Calculated properties

Within HSE, GeH₆Sr (space group R3̄m, no. 166) is found to have a bulk modulus of 40 GPa.

AlGdH₆ (space group R3̄m, no. 166) was studied in GGA-PBEsol, where its density equals 4.729 g/cm³, its mean distance to the nearest neighbour equals 1.794 Å, its lattice constant a equals 6.212 Å, its lattice constant c equals 5.996 Å and its mean distance from the Gd site to its 12 nearest neighbours equals 2.285 Å.

PbSe₄Zn₂ (space group I4̄, no. 82) was studied in r²SCAN, where its density equals 5.870 g/cm³, its mean distance to the nearest neighbour equals 2.493 Å, its lattice constant a equals 5.707 Å, its lattice constant c equals 11.36 Å and its mean distance from the Pb site to its 4 nearest neighbours equals 2.658 Å.

Within SevenNet-0 (machine-learned potential), Zn2Cd3Se3Te2 (space group R3m) is found to have a lowest optical phonon at the zone centre (negative if imaginary) of 22.61 cm⁻¹.

Within HSE, Ba₂O₂PbS₂ (space group P2₁/m, no. 11) is found to have a calculated smallest direct gap of 2.384 eV.

Within rVV10, C₂H₆Hg (space group P2₁/c, no. 14) is found to have a mean electron effective mass of 0.80 electron masses.

CoSiV (space group F4̄3m, no. 216) was studied in r²SCAN, where its mean electron effective mass equals 0.38 electron masses.

L11 CoPt (space group R3̄m, no. 166) was studied in LDA+SOC, where its density of states within about 0.2 eV of the Fermi level equals 1.151 states/eV per atom, its largest spin moment on one atom equals 1.772 μB and its largest orbital moment on one atom, in size equals 0.094 μB. Experimentally, CoPt (CuAuI type, P4/mmm) has an ordered moment of 1.6 μB (for Co, atomically ordered).

AsBaO₆V (space group P3̄1c, no. 163) was studied in r²SCAN, where its hole mass (harmonic mean over directions) equals 1.464 m_e and its energy relative to the P312 order equals -0.140 meV/atom.

MnSnTe₄Tl₂ (space group I4̄2m, no. 121) (+1% biaxial strain in the (001) plane) was studied in r²SCAN, where its volume equals 33.8 Å³ per atom. As measured, unstrained MnSnTe4Tl2 (I-42m) has a volume of 31.72 Å³/atom (175 K, diffraction).

Within LAK, RaMoF6 (space group R-3m) is found to have a largest spin moment on one atom of 1.736 μB.

LiO₂Ta (space group R3m, no. 160) was studied in SevenNet-l3i5 (machine-learned potential), where its bulk modulus equals 185 GPa.

GaO₃V (space group R3c, no. 161) was studied in GGA-PBEsol, where its net magnetic moment equals 0.40 μB per atom.

AgAuPd₂Pt₇ (space group Cm, no. 8) (+1% biaxial strain in the (010) plane) was studied in r²SCAN, where its volume equals 15.6 Å³ per atom.

AlTaTi₂ (space group P4/mmm, no. 123) was studied in WC, where its volume equals 16.6 Å³ per atom.

BrC₃N (space group P2₁/m, no. 11) was studied in DSH, where its calculated band gap equals 6.51 eV.

Within r²SCAN, B5N3As2 (space group Cm) (+2% biaxial strain in the (001) plane, other dimensions held) is found to have a mean distance to the nearest neighbour of 1.686 Å, a shortest distance from As to its first shell of neighbours of 1.981 Å and a longest distance from As to its first shell of neighbours of 2.068 Å.

Ba₄O₉Ta₂ (space group P6₃/m, no. 176) (at 8 GPa) was studied in r²SCAN, where its lattice constant a equals 5.985 Å, its lattice constant c equals 15.84 Å, its density equals 7.133 g/cm³, its mean distance to the nearest neighbour equals 2.121 Å, its shortest distance from O to its first shell of neighbours equals 1.879 Å and its longest distance from O to its first shell of neighbours equals 2.127 Å. Experimentally, Ba4O9Ta2 (P63/m) at ambient pressure has a = 6.189, c = 16.128 Å (diffraction).

Co₃IrMo₄ (space group Pmm2, no. 25) (at 2 GPa) was studied in GGA-PBEsol, where its density of states within about 0.2 eV of the Fermi level equals 0.913 states/eV per atom.

Within HSE, Al₅Mo (space group P6₃22, no. 182) is found to have a density of states within about 0.4 eV of the Fermi level of 0.150 states/eV per atom and an energy relative to the P321 structure of -3.33 meV/atom.

O₄Ru (space group C2/c, no. 15) (-3% biaxial strain in the (100) plane) was studied in vdW-DF, where its calculated smallest direct gap equals 2.330 eV.

Within TASK, CSe2 (space group Pbcn) is found to have a calculated smallest direct gap of 3.206 eV.

InN₃ScY (space group Imm2, no. 44) (-1.5% uniaxial strain along [001]) was studied in GGA-PBEsol, where its mean electron effective mass equals 0.38 electron masses.

CsIBr (space group C2/m) (C2/m order with 100% unlike pairs) was studied in MS-B86bl (remark: doubtful: it includes the strain energy of another functional's geometry), where its formation energy equals -1.23 eV per atom.

Within MACE-MPA-0 (machine-learned potential), Ge₃Si₆Sn (space group Imm2, no. 44) is found to have an elastic Debye temperature of 355.9 K.

Within TPSS, Hf2NbGe2 (space group P4/mbm) is found to have a formation energy of -0.75 eV per atom.

Ca₃OZn (space group Pm3̄m, no. 221) (+2% biaxial strain in the (110) plane, other dimensions held) was studied in GGA-PBEsol, where its calculated band gap equals 0.00 eV.

Within GGA-PBEsol, In₃La₃S₄Se₂ (space group P1, no. 1) is found to have a density of 5.107 g/cm³, a mean distance to the nearest neighbour of 2.852 Å, a lattice constant a of 7.278 Å, a lattice constant b of 7.369 Å, a lattice constant c of 7.616 Å and a mean distance from the La site to its 6 nearest neighbours of 2.913 Å.

Within HSE, 4H-SZn (-3% uniaxial strain along [1-100], other dimensions held) is found to have a calculated smallest direct gap of 3.345 eV. Experimentally, unstrained SZn (4H, P63mc) has a band gap of 3.85 eV.

Al₄NbPt₂W₂ (space group C222, no. 21) (at 4 GPa) was studied in r2SCAN+SOC, where its calculated band gap equals 0.00 eV.

Mo₄ReS₆Te₄ (space group R3m, no. 160) was studied in DFT-LDA, where its density of states within about 0.4 eV of the Fermi level equals 0.281 states/eV per atom.

Within AM05, Ca₃GaIn₂Mg₃ (space group P6̄2m, no. 189) is found to have a formation energy of -0.34 eV per atom.